hexagonal RbCdCl<sub>3</sub> (rubidium cadmium chloride) (space group P6<sub>3</sub>/mmc, hexagonal), +1.5% equibiaxial strain in (10-10) by DFT (r2SCAN) -> mean atomic volume 29.8 Å³ per atom; vs experiment: unstrained RbCdCl3 (Pnma): volume = 26.90 Å³/atom (diffraction)
rhombohedral SbAsN<sub>6</sub> (space group R3, rhombohedral) by BLYP+D3(BJ)+SOC -> mean atomic volume 12.0 Å³ per atom
rhombohedral Ir<sub>3</sub>Pt (space group R-3m, rhombohedral) by MACE-MPA-0 (machine-learned potential) -> mean atomic volume 14.6 Å³ per atom
cubic TiIrCoIn (space group F-43m, cubic) by DFT (r2SCAN) -> mean atomic volume 15.1 Å³ per atom
trigonal Al<sub>3</sub>P<sub>2</sub>As (space group P3m1, trigonal), at 3 GPa by GFN1-xTB (tight binding) -> mean atomic volume 20.6 Å³ per atom
rhombohedral Zn<sub>8</sub>S<sub>3</sub>Se<sub>5</sub> (space group R3m, rhombohedral) by DFT (PBEsol) -> mean atomic volume 21.1 Å³ per atom
hexagonal Ta<sub>4</sub>Nb<sub>3</sub> (space group P6/mmm, hexagonal), -1.2% equibiaxial strain in (0001) by DFT (r2SCAN) -> mean atomic volume 18.2 Å³ per atom
rhombohedral Sn<sub>3</sub>GeO<sub>4</sub> (space group R3, rhombohedral) by PET-OMat-S (machine-learned potential) -> mean atomic volume 18.0 Å³ per atom
orthorhombic AgCu<sub>2</sub>Sn (space group Amm2, orthorhombic) by SOGGA -> mean atomic volume 15.2 Å³ per atom
Al3InTe4 (space group I-42m) by hybrid DFT (HSE06) -> mean atomic volume 28.9 Å³ per atom
omega-iron by MACE-MPA-0 (machine-learned potential) -> mean atomic volume 11.8 Å³ per atom; vs experiment: Fe (Im-3m): volume = 11.76 Å³/atom (298 K, diffraction)
orthorhombic SrTiSi<sub>2</sub>O<sub>7</sub> (space group Cmcm, orthorhombic) by DFT (LDA) -> mean atomic volume 12.0 Å³ per atom